Ni2FeMn (Pmmm)
functional: GGA-PBE
magnetic moment: 0.00 μ_B/atom

MoTiLi2O6 (R3)
functional: GGA-PBE
cell parameter a: 5.108 angstrom
lattice parameter c: 13.76 angstrom
density: 4.063 g/cm3
mean nearest-neighbour (NN) spacing: 1.869 angstrom
shortest Mo–neighbor distance in the first coordination shell: 1.805 angstrom
longest center-to-vertex distance in the Mo coordination polyhedron: 1.805 angstrom

Cd3SeTe2 (Imm2)
functional: TPSS
calculated bandgap: 0.67 eV

Cu
functional: LDA
volume per atom: 10.9 A^3/atom
observed: volume = 11.50 Å³/atom (diffraction)

AlScY2N4 (R-3m), (10-10) plane strained biaxially by +1.5%
functional: RPBE
remark: doubtful: it includes the strain energy of another functional's geometry
energy difference ΔE with respect to the unstrained lattice: 0.223 meV atom⁻¹

Sn2Si3 (Cm), (001) plane strained biaxially by -2%
functional: r²SCAN
energy difference ΔE with respect to the unstrained lattice: 9.071 meV atom⁻¹
average in-plane stress (σxx + σyy)/2 (tensile > 0): -2.799 GPa

TiZrPb2O6 (Amm2)
functional: r²SCAN
remark: doubtful
shortest Pb–X distance (X any atom): 2.381 angstrom

CaF2-type NiSi2, uniaxial strain ε = +2.4% along [001]
functional: GGA-PBEsol
density: 4.852 g/cm3
mean nearest-neighbour (NN) spacing: 2.338 angstrom
shortest Si–neighbor distance in the first coordination shell: 2.338 angstrom
longest center-to-vertex distance in the Si coordination polyhedron: 2.338 angstrom
average Poisson strain: -0.956 %
observed: unstrained NiSi2 (Fm-3m): density = 4.83 g/cm³

Al2BiScO6 (R3)
functional: HSE
calculated bandgap: 4.20 eV

TaLiO3 (Cmcm), (100) plane strained biaxially by -1%
functional: r²SCAN
calculated direct gap Eg,dir: 4.311 eV
observed: unstrained TaLiO3 (R3c): smallest direct gap = 4.9 eV (298 K)

ZnPbSeTe (R3m)
functional: HSE06+D3(BJ)
calculated bandgap: 1.14 eV

InBN2 (P3m1)
functional: r²SCAN
density: 6.067 g/cm3
mean nearest-neighbour (NN) spacing: 1.762 angstrom
cell parameter a: 3.053 angstrom
lattice parameter c: 20.84 angstrom
average distance from the In site to its 4 nearest neighbors: 2.069 angstrom